First-principles data

Within PET-OMat-S (machine-learned potential), orthorhombic platinum monosilicide is found to have a ΔEf of -0.67 eV atom⁻¹. Experimentally, PtSi (Pnma) has a formation enthalpy of -120 kJ/mol (298.15 K). Within PBE, In4CdMgO8 (space group #216) is found to have a ΔEf of -1.66 eV atom⁻¹. Within r2SCAN, Heusler GaPd2Li (remark: doubtful: it includes the strain energy of another functional's geometry) is found to have a ΔEf of -0.70 eV atom⁻¹. Within WC, Pb3Si2C3 (space group #156) (remark: doubtful: it includes the strain energy of another functional's geometry) is found to have a ΔEf of 0.52 eV atom⁻¹. Within LDA, TiMoN2 (space group P-3m1) (remark: doubtful: it includes the strain energy of another functional's geometry) is found to have a ΔEf of -1.46 eV atom⁻¹. Within PBEsol+D3(BJ), GaIn2AlAs3P (space group #8) is found to have a ΔEf of -0.22 eV atom⁻¹. A 2D sheet of tantalum disulphide (TaS2) (space group #166) (1 monolayer) was studied in PBE+D3(BJ), where its ΔEf equals -1.03 eV atom⁻¹. Within WC, AlMn2InGe2 (space group #99) (remark: doubtful: it includes the strain energy of another functional's geometry) is found to have a ΔEf of -0.07 eV atom⁻¹. Within SevenNet-0+D3(BJ) (machine-learned potential), a 2D sheet of MgGeBr6 (space group #146) (1 monolayer) is found to have a ΔEf of -1.10 eV atom⁻¹. Within LDA, Mg2CdO3 (space group #146) (remark: doubtful: it includes the strain energy of another functional's geometry) is found to have a ΔEf of -2.31 eV atom⁻¹. Sn3S2Se4 (space group #8) was studied in r2SCAN+D3(BJ), where its ΔEf equals -0.48 eV atom⁻¹. In4Se3S (space group Pm) was studied in PBE+D3(BJ), where its ΔEf equals -0.51 eV atom⁻¹. Within PBE, Ca4Cd4AsP3Cl4 (space group #187) is found to have a ΔEf of -1.05 eV atom⁻¹. B20 nickel monosilicide (space group #198) was studied in SevenNet-l3i5 (machine-learned potential), where its ΔEf equals -0.44 eV atom⁻¹. Experimentally, NiSi (Pnma) has a formation enthalpy of -86.3 kJ/mol. Within PBEsol, anti-CdI2-type ditantalum carbide is found to have a ΔEf of -0.66 eV atom⁻¹. In experiments on it, the formation enthalpy is -197.5 kJ/mol (298 K). Within PBE, Ga3Al2As2P3 (space group Cm) (remark: doubtful: the cell isn't fully relaxed) is found to have a ΔEf of -0.48 eV atom⁻¹.